Calculations on HfZrMo4N6 (P312, #149) with PET-OMAD-S (machine-learned potential) yield a Hill shear modulus of 179.1 GPa, a modulus of elasticity (Hill average) of 449.9 GPa, a single-crystal elastic constant C11 of 462.5 GPa, a single-crystal elastic constant C12 of 196.7 GPa, a single-crystal elastic constant C13 of 201.7 GPa and a single-crystal elastic constant C33 of 683.4 GPa.
Calculations on SnSi2O6 (C2, #5) with rigid-ion Morse (force field) yield a Hill shear modulus of 14.34 GPa and a modulus of elasticity (Hill average) of 35.33 GPa.
With SevenNet-0 (machine-learned potential), we obtain for YCd3 (Fm-3m) a Hill shear modulus of 9.71 GPa, a modulus of elasticity (Hill average) of 27.49 GPa, a single-crystal elastic constant C11 of 59.22 GPa, a single-crystal elastic constant C12 of 52.13 GPa, a single-crystal elastic constant C44 of 18.52 GPa and a νH of 0.416.
With GFN1-xTB (tight binding), we obtain for In2GaAlP4 (P-4m2) a Hill shear modulus of 30.37 GPa, a modulus of elasticity (Hill average) of 79.87 GPa, a single-crystal elastic constant C11 of 120.0 GPa, a single-crystal elastic constant C12 of 39.56 GPa, a single-crystal elastic constant C13 of 57.78 GPa and a single-crystal elastic constant C33 of 96.86 GPa.
Calculations on wurtzite CdS (P63mc) with Stillinger-Weber (force field) yield a Hill shear modulus of 41.72 GPa, a modulus of elasticity (Hill average) of 101.9 GPa, a single-crystal elastic constant C11 of 118.8 GPa, a single-crystal elastic constant C12 of 34.38 GPa, a single-crystal elastic constant C13 of 30.00 GPa and a single-crystal elastic constant C33 of 123.2 GPa. In experiments on it, the shear modulus is 15 GPa (hexagonal, polycrystal, 293 K), the Young's modulus is 45 GPa, the C11 is 81.6 GPa (hexagonal, single crystal), the C12 is 58.1 GPa (hexagonal, single crystal), the C13 is 45.67 GPa (hexagonal, single crystal, 298 K) and the C33 is 93.8 GPa.
With MACE-MPA-0 (machine-learned potential), we obtain for VPtNi (Pmmm, #47) a Hill shear modulus of 99.00 GPa and a modulus of elasticity (Hill average) of 260.5 GPa.
Calculations on Ga2AlNAs2 (Imm2, #44) with GGA-PBEsol (remark: doubtful) yield a Hill shear modulus of 48.93 GPa, a modulus of elasticity (Hill average) of 124.9 GPa, a νH of 0.276, a Vickers hardness (empirical model) of 7.389 GPa, a polycrystalline longitudinal sound velocity of 5.581 km/s and a shear sound speed (polycrystalline) of 3.105 km/s.
Calculations on zinc blende SiGe with GFN1-xTB (tight binding) yield a Hill shear modulus of 39.03 GPa, a modulus of elasticity (Hill average) of 100.0 GPa, a single-crystal elastic constant C11 of 114.3 GPa, a single-crystal elastic constant C12 of 57.34 GPa and a single-crystal elastic constant C44 of 48.20 GPa.
With PET-OMAD-S+D3(BJ) (machine-learned potential), we obtain for In2PBr (R3m, #160) a Hill shear modulus of 11.07 GPa, a modulus of elasticity (Hill average) of 29.25 GPa, a single-crystal elastic constant C11 of 54.10 GPa, a single-crystal elastic constant C12 of 22.67 GPa, a single-crystal elastic constant C13 of 12.87 GPa and a single-crystal elastic constant C33 of 44.13 GPa.
Calculations on Sc2AlGa2N5 (R3m, #160) with PET-OMat-S (machine-learned potential) yield a Hill shear modulus of 106.4 GPa, a modulus of elasticity (Hill average) of 271.1 GPa, a single-crystal elastic constant C11 of 399.3 GPa, a single-crystal elastic constant C12 of 120.8 GPa, a single-crystal elastic constant C13 of 82.83 GPa and a single-crystal elastic constant C33 of 426.9 GPa.
With GGA-PBEsol, we obtain for Hg5S3Se2 (I-4m2, #119) (on the lattice of Cd5S3Se2) a Hill shear modulus of 13.59 GPa, a modulus of elasticity (Hill average) of 38.08 GPa, a single-crystal elastic constant C11 of 88.98 GPa, a single-crystal elastic constant C12 of 45.11 GPa, a single-crystal elastic constant C13 of 59.47 GPa and a single-crystal elastic constant C33 of 72.80 GPa.
With MACE-MPA-0 (machine-learned potential), we obtain for Cs2LiInI6 (P4/mmm, #123) (remark: doubtful: it relaxed to a cell whose proportions differ from the given one's by over 8%) a Hill shear modulus of 5.21 GPa, a modulus of elasticity (Hill average) of 13.46 GPa, a single-crystal elastic constant C11 of 29.90 GPa, a single-crystal elastic constant C12 of 7.88 GPa, a single-crystal elastic constant C13 of 6.29 GPa and a single-crystal elastic constant C33 of 9.98 GPa.
With RPBE, we obtain for Cd3HgSTe3 (Pm, #6) a Hill shear modulus of 13.51 GPa, a modulus of elasticity (Hill average) of 36.29 GPa, a νH of 0.344, a polycrystalline longitudinal sound velocity of 3.138 km/s, a shear sound speed (polycrystalline) of 1.532 km/s and a ΘD (elastic) of 157.6 K.
Calculations on GaAlSb2 (R3m) with GGA-PBEsol yield a Hill shear modulus of 29.82 GPa, a modulus of elasticity (Hill average) of 75.30 GPa, a single-crystal elastic constant C11 of 97.78 GPa, a single-crystal elastic constant C12 of 33.00 GPa and a single-crystal elastic constant C13 of 27.53 GPa.
With vdW-DF-C09, we obtain for orthorhombic SrH2 a Hill shear modulus of 27.00 GPa, a modulus of elasticity (Hill average) of 65.96 GPa, a νH of 0.222, a polycrystalline longitudinal sound velocity of 4.686 km/s and a shear sound speed (polycrystalline) of 2.803 km/s.
With r²SCAN+D3(BJ), we obtain for InGaS2 (P-6m2, #187) a Hill shear modulus of 19.59 GPa, a modulus of elasticity (Hill average) of 49.34 GPa, a single-crystal elastic constant C11 of 98.65 GPa, a single-crystal elastic constant C12 of 30.77 GPa and a single-crystal elastic constant C13 of 11.97 GPa.
With MACE-MPA-0 (machine-learned potential), we obtain for NaIn3 (Pm-3m, #221) a Hill shear modulus of 9.19 GPa, a modulus of elasticity (Hill average) of 24.68 GPa, a single-crystal elastic constant C11 of 36.05 GPa, a single-crystal elastic constant C12 of 21.27 GPa, a single-crystal elastic constant C44 of 10.63 GPa and a νH of 0.343.
Calculations on HfSiC2 (P-4m2, #115) with GGA-PBEsol yield a Hill shear modulus of 37.87 GPa, a modulus of elasticity (Hill average) of 106.0 GPa, a single-crystal elastic constant C11 of 324.4 GPa, a single-crystal elastic constant C12 of 64.75 GPa, a single-crystal elastic constant C13 of 131.5 GPa and a single-crystal elastic constant C33 of 283.5 GPa.
Calculations on InScN2 (P3m1, #156) with PET-OMAD-S (machine-learned potential) yield a Hill shear modulus of 46.85 GPa, a modulus of elasticity (Hill average) of 126.4 GPa, a single-crystal elastic constant C11 of 219.1 GPa, a single-crystal elastic constant C12 of 120.9 GPa, a single-crystal elastic constant C13 of 101.5 GPa and a single-crystal elastic constant C33 of 180.6 GPa.
With PBE+D3, we obtain for Ba3SSe2 (P-6m2, #187) a Hill shear modulus of 20.69 GPa, a modulus of elasticity (Hill average) of 53.36 GPa, a single-crystal elastic constant C11 of 62.29 GPa, a single-crystal elastic constant C12 of 32.06 GPa and a single-crystal elastic constant C13 of 27.88 GPa.
With MACE-MPA-0 (machine-learned potential), we obtain for ScTaNi2Ga2 (Pmc21, #26) a Hill shear modulus of 46.83 GPa, a modulus of elasticity (Hill average) of 126.1 GPa, a νH of 0.346, a polycrystalline longitudinal sound velocity of 4.736 km/s, a shear sound speed (polycrystalline) of 2.295 km/s and a ΘD (elastic) of 311.2 K.
With PET-OMat-S (machine-learned potential), we obtain for Pt2Co2SiTi3 (Pm, #6) a Hill shear modulus of 46.07 GPa, a modulus of elasticity (Hill average) of 127.2 GPa, a νH of 0.380, a polycrystalline longitudinal sound velocity of 4.912 km/s, a shear sound speed (polycrystalline) of 2.160 km/s and a ΘD (elastic) of 299.2 K.
With SevenNet-l3i5 (machine-learned potential), we obtain for TaO2 (Pa-3) a Hill shear modulus of 24.73 GPa, a modulus of elasticity (Hill average) of 71.65 GPa, a single-crystal elastic constant C11 of 288.0 GPa, a single-crystal elastic constant C12 of 204.0 GPa, a single-crystal elastic constant C44 of 17.10 GPa and a νH of 0.449.
With MACE-MPA-0 (machine-learned potential), we obtain for Cr3SnO8 (C2/m, #12) a Hill shear modulus of 77.48 GPa and a modulus of elasticity (Hill average) of 202.6 GPa.